First-principles data

Task: estimate the r2SCAN result for ZrTiPd2Si4 (space group Pm) (+1% biaxial strain in the (100) plane).
Answer: longest Ti–neighbour distance in the first coordination sphere 2.742 angstrom and out-of-plane strain normal to (100) -1.099 %

Task: estimate the CHGNet 0.3.0+D3(BJ) (machine-learned potential) result for monoclinic Nb<sub>2</sub>AsP (space group Pc, No. 7) ([010] axis strained uniaxially by +1.5%).
Answer: elastic strain energy 1.666 meV atom⁻¹ and longitudinal stress in uniaxial tension (+) or compression (−) 2.098 GPa

Q: What does WC give for trigonal YScAlN<sub>3</sub> (space group P3m1, No. 156) ([1-100] axis strained uniaxially by +1.2%)?
A: The calculated minimum direct energy gap is 1.359 eV.

Q: What does r2SCAN give for monoclinic Sn<sub>3</sub>Si<sub>3</sub>N<sub>8</sub> (space group Pm, No. 6) (remark: doubtful)?
A: The directionally averaged hole effective mass (harmonic mean) is 2.191 m_e.

Task: estimate the PBE result for MgGeZnO3 (space group P3m1).
Answer: atomic volume 13.6 Å^3/atom

Task: estimate the MACE-MPA-0 (machine-learned potential) result for IrMoO5 (space group Amm2) (+3% biaxial strain in the (001) plane).
Answer: elastic strain energy 28.56 meV atom⁻¹ and average in-plane stress (tensile positive) 10.54 GPa

Task: estimate the r2SCAN result for Cu2VOF4 (space group Cmcm).
Answer: magnetization M 0.12 Bohr magnetons per atom

Q: What does PBE give for trigonal MgZn<sub>3</sub>O<sub>4</sub> (space group P3m1, No. 156) ((0001) biaxial strain, ε = -2.4%) (remark: doubtful)?
A: The average high-frequency dielectric constant is 4.363 and the long-wavelength refractive index n<sub>∞</sub> averaged over polarisation directions is 2.089.

Task: estimate the SevenNet-l3i5 (machine-learned potential) result for Na2CuF4 (space group P21/c) (+1% uniaxial strain along [010]).
Answer: elastic strain energy 0.165 meV atom⁻¹ and longitudinal stress in uniaxial tension (+) or compression (−) 0.416 GPa

Task: estimate the MACE-MPA-0 (machine-learned potential) result for tetragonal Sn<sub>3</sub>GeSe<sub>4</sub> (space group I4/mmm, No. 139).
Answer: formation energy -0.36 eV/atom

Task: estimate the RPBE result for orthorhombic VCoSi (space group Pnma, No. 62) ((100) biaxial strain, ε = -1%).
Answer: electronic density of states near the Fermi level (within about 0.4 eV) 0.757 states/eV per atom

Q: What does PBEsol give for YGaInN3 (space group P3m1) (on the lattice of YScInN3)?
A: The electron effective mass m* is 0.12 m_e.

Q: What does LDA give for rhombohedral Sc<sub>3</sub>HfIr<sub>8</sub> (space group R3m, No. 160)?
A: The atomic volume is 16.0 Å^3/atom.

Q: What does PBEsol give for orthorhombic Sn<sub>2</sub>CGe (space group Pmn2<sub>1</sub>, No. 31)?
A: The formation energy is 0.54 eV/atom.

Task: estimate the rev-vdW-DF2 result for trigonal NbTiSe<sub>3</sub>Te (space group P3m1, No. 156) ((0001) biaxial strain, ε = -1.5%).
Answer: calculated bandgap 0.00 eV

Task: estimate the PBEsol+D3(BJ) result for trigonal Al<sub>3</sub>As<sub>2</sub>Sb (space group P3m1, No. 156).
Answer: electron effective mass m* 0.10 m_e

Q: What does r2SCAN give for orthorhombic NbW<sub>2</sub>MoSe<sub>8</sub> (space group Imm2, No. 44) ((010) biaxial strain, ε = +2.25%) (remark: doubtful)?
A: The electronic density of states near the Fermi level (within about 0.4 eV) is 0.256 states/eV per atom.

When unstrained ZrTiO4 (alloy, Pbcn) is measured, the band gap is 3.65 eV (diffuse reflectance at room temperature).
Q: What does PBEsol give for orthorhombic ZrTiO<sub>4</sub> (space group Cmmm, No. 65) ([001] axis strained uniaxially by -1.5%)?
A: The calculated bandgap is 2.09 eV.

Task: estimate the rev-vdW-DF2 result for hexagonal MoSSe (space group P-6m2, No. 187).
Answer: atomic volume 19.1 Å^3/atom

When ZnO (P63mc) is measured, the volume is 11.90 Å³/atom (298 K, diffraction).
Task: estimate the r2SCAN result for B3 ZnO.
Answer: atomic volume 11.8 Å^3/atom

Q: What does PBEsol give for FeCoPd2B2 (space group Fmm2)?
A: The formation energy is -0.07 eV/atom.

Q: What does rev-vdW-DF2 give for TaCl2I2 (space group Immm)?
A: The atomic volume is 29.9 Å^3/atom.

Experimentally, SiO2 (quartz, P3121) at ambient pressure has a band gap of 9.0 eV (approximate).
Task: estimate the HSE06+D4 result for α-cristobalite SiO2 (space group P41212) (at 3 GPa).
Answer: calculated bandgap 7.68 eV

Q: What does r2SCAN give for W4Ag3 (space group Fmm2) (-3% uniaxial strain along [001])?
A: The longest Ag–neighbour distance in the first coordination sphere is 3.210 angstrom and the mean ε<sub>trans</sub> is 0.749 %.

In the lab, La2O3 (C-form, Ia-3) shows an optical gap of 5.6 eV (film, onset of strong absorption, UV absorption edge).
Q: What does GW (G₀W₀@PBE) give for hexagonal La2O3 (space group P-3m1)?
A: The calculated minimum direct energy gap is 5.333 eV.

Task: estimate the PET-MAD-S 1.6 (machine-learned potential) result for CdZn4S5 (space group R3m) (+3% shear strain between [0001] and [1-100]).
Answer: elastic strain energy 1.244 meV atom⁻¹ and τ 0.663 GPa

Q: What does PBEsol give for triclinic Zr<sub>3</sub>Se<sub>2</sub>S<sub>4</sub> (space group P-1, No. 2) ((001) biaxial strain, ε = -0.5%) (remark: doubtful)?
A: The electron effective mass m* is 0.52 m_e.

In the lab, ZnGeN2 (Pna21) shows a highest zone-centre phonon of 785.9 cm⁻¹ (single crystal, polarized micro-Raman).
Task: estimate the PBE result for trigonal ZnGeN<sub>2</sub> (space group P3m1, No. 156) (remark: without LO-TO splitting).
Answer: highest optical phonon frequency at Γ 741 cm^-1

Q: What does PBE give for monoclinic ZrPt<sub>3</sub>Si<sub>3</sub>Ge (space group Pm, No. 6)?
A: The formation energy is -0.54 eV/atom.

Task: estimate the PBE result for orthorhombic VMn<sub>3</sub>O<sub>8</sub> (space group Pmmm, No. 47) ((010) biaxial strain, ε = +1%).
Answer: magnetization M 0.31 Bohr magnetons per atom

As measured, GaAs (P63mc) has a = 3.989, c = 6.564 Å (powder). As measured, GaAs (zincblende, F-43m) has a density of 5.32 g/cm³ (300 K).
Q: What does PBEsol give for wurtzite GaAs?
A: The mass density is 5.305 g cm⁻³, the mean NN distance is 2.447 angstrom, the unit-cell parameter a is 3.988 angstrom, the c-axis length is 6.574 angstrom and the As-site bond length averaged over the 4 nearest neighbours is 2.450 angstrom.

Q: What does rigid-ion Morse (force field) give for tetragonal SrSc<sub>2</sub>TiO<sub>6</sub> (space group P4/mmm, No. 123)?
A: The frequency of the lowest Γ-point optical mode (negative values denote imaginary frequencies) is -262.4 cm^-1.